DFT results

- InAlP2 (P-4m2, #115), uniaxial [110] strain of +0.5%: PBE cell parameter a 4.050 Å, lattice constant c 5.717 Å, crystal density 3.608 g/cm^3, nearest-neighbor distance averaged over all atoms 2.444 Å, shortest P–neighbor distance in the first coordination shell 2.407 Å, maximum first-shell P–neighbour separation r_max 2.555 Å
- AuNiIn8 (C222, #21): PBEsol calculated Eg 0.00 eV
- rocksalt ZrN: PBE C44 122.1 GPa, isotropic Poisson ratio (VRH) 0.247, longitudinal wave speed cL in a polycrystal 7.938 km/s, vt (polycrystal) 4.602 km/s, Debye temperature from elastic constants 661.8 K [measured: C44 138 GPa (rock salt), Poisson's ratio 0.25, Debye temperature 515 K (calorimetric, heat capacity)]
- Mg2ScNbO6 (P4/mmm, #123): PBEsol formation enthalpy -2.52 eV per atom
- willemite-II Si3N4, P = 4 GPa: PBE0@PBE calculated lowest direct band-gap energy E_dir 6.491 eV [measured: Si3N4 (cubic spinel, Fd-3m) at ambient pressure: band gap 4.8 eV (powder, soft X-ray absorption and emission spectroscopy)]
- Sn2CSi5 (Cmm2), at 3 GPa: PBEsol average volume per atom 19.6 A^3/atom
- Mn2FeCo (Pmm2, #25), uniaxial [001] strain of -1%: r²SCAN (remark: doubtful) mean density of states in a window of roughly ±0.2 eV centred on EF 1.086 states/eV per atom, mean Fermi speed 2.835 10⁵ m/s
- SrTiO3 (Amm2, #38): GW (G0W0@PBE) calculated Eg 3.61 eV [measured: SrTiO3 (Pm-3m): band gap 3.2 eV (powder, photoelectrochemical photocurrent spectrum)]
- LiTaO3 (P4/mbm): r²SCAN hole conductivity effective mass (directional harmonic mean) 1.727 m₀
- In2O3 (C2/m): r²SCAN average volume per atom 13.2 A^3/atom [measured: In2O3 (R-3c): volume 12.61 Å³/atom (diffraction)]
- OsGe (P213), +1.6% biaxial strain in the (111) plane, other dimensions held: PBEsol (remark: without LO-TO splitting) ω_max(Γ) 306 1/cm
- cubic Ni4N, +0.5% isotropic strain within the (110) plane: r²SCAN net magnetic moment μ 0.39 μB/atom
- Ga2PN (Ima2, #46), chemically ordered, C2: PBE+D3 (remark: doubtful: it includes the strain energy of another functional's geometry) formation enthalpy -0.25 eV per atom
- Hf3Al3C5 (P6_3/mmc, #194), P = 6 GPa: PBE calculated Eg 0.00 eV
- SiO2 (P6_222, #180): PBEsol ΔE relative to the rutile structure -53.66 meV per atom
- Ni3Pd (Fm-3m, #225), P = 7.5 GPa: SevenNet-0 (machine-learned potential) average volume per atom 11.6 A^3/atom
- PbSi3C4 (P3m1): PET-OMat-S+D3(BJ) (machine-learned potential) C44 98.25 GPa
- InGa3Se4 (P3m1, #156): r2SCAN+rVV10 average volume per atom 25.7 A^3/atom
- RuCrN2 (P3m1), on the lattice of RuWN2: LDA (remark: doubtful) mean Fermi speed 2.345 10⁵ m/s
- BaSrPb2O6 (P4/mmm): MACE-MPA-0 (machine-learned potential) formation enthalpy -1.80 eV per atom
- NaLiPb2Cl6 (P4/mmm, #123), P = 3 GPa: PBE cell parameter a 5.426 Å, lattice constant c 11.01 Å, crystal density 3.366 g/cm^3, nearest-neighbor distance averaged over all atoms 2.927 Å, mean distance d_avg of the 12 nearest atoms from the Na site 4.046 Å
- RuAg (P6_3/mmc, #194): MACE-MPA-0 (machine-learned potential) average volume per atom 15.6 A^3/atom
- V4MoN5 (R-3m, #166): GFN1-xTB (tight binding) (remark: doubtful: it relaxed to a cell whose proportions differ from the given one's by over 8%) GH 33.71 GPa, Hill Young's modulus EH 95.21 GPa, C11 242.0 GPa, C12 222.0 GPa, C13 108.9 GPa, C33 276.7 GPa
- CoNi3Si8 (R-3m, #166): LDA mean density of states in a window of roughly ±0.4 eV centred on EF 0.229 states/eV per atom
- WReSe4 (P-6m2, #187): PBE+D3(BJ) formation enthalpy -0.31 eV per atom
- ZrNbMn (Imma, #74), +1.6% [001] uniaxial strain, lateral dimensions fixed: PBE net magnetic moment μ 0.11 μB/atom
- MnPS3 (C2/m): r²SCAN maximum spin magnetic moment on a single atom 4.355 μ_B [measured: ordered moment 4.43 μB (for Mn, by neutron diffraction)]
- W2Se3S, sheet: PBEsol (remark: doubtful) ionization potential (IP) 5.43 eV
- NaAgSc2S4 (C2/m, #12), P = 1 GPa: PBEsol cell parameter a 14.40 Å, b 3.660 Å, lattice constant c 6.327 Å, crystal density 3.869 g/cm^3, nearest-neighbor distance averaged over all atoms 2.589 Å, mean distance d_avg of the 6 nearest atoms from the Sc site 2.565 Å
- VSbO3 (P4mm, #99): rev-vdW-DF2 (remark: not the ground state) calculated Eg 0.00 eV
- Ti5SiN8 (F-43m, #216): PBEsol calculated lowest direct band-gap energy E_dir 0.362 eV
- AlBN2 (Amm2, #38): r²SCAN calculated Eg 3.12 eV